Be3YAs3 [R-3, No. 148] / r²SCAN / net spin moment: 0.00 μB per atom
CsCuZnTe2 [I-4m2] / GGA-PBE / E_form: -0.55 eV per atom
UWB4 [Pbam] / r²SCAN / mean atomic volume: 10.6 Å³ per atom
La2(SO4)3 (lanthanum sulfate) [C222, No. 21] / PET-MAD, Reuss's bound at 300 K (on a structure that the potential relaxed and DFT didn't) / MLIP-predicted bulk modulus (Reuss average) at 300 K: 57 GPa
CoVBaAs2 [P4/nmm, No. 129] / r²SCAN / max. atomic moment: 1.49 μB / volume magnetization μ_0M: 0.00 T / abs(P(E_F)): 0.0 % / ferromagnetic stabilization energy relative to the lowest competing magnetic order: -57 meV per magnetic atom
La3SiCl2 [Immm, No. 71], no spin / r²SCAN / mean atomic volume: 27.3 Å³ per atom
cinnabar mercury telluride / r²SCAN / calculated minimum direct band gap: 1.11 eV; vs measured: HgTe (F-43m): band gap 0 eV (a semimetal, at an unstated temperature)
CuLuSe2 [P3m1, No. 156] / r²SCAN / mean atomic volume: 22.2 Å³ per atom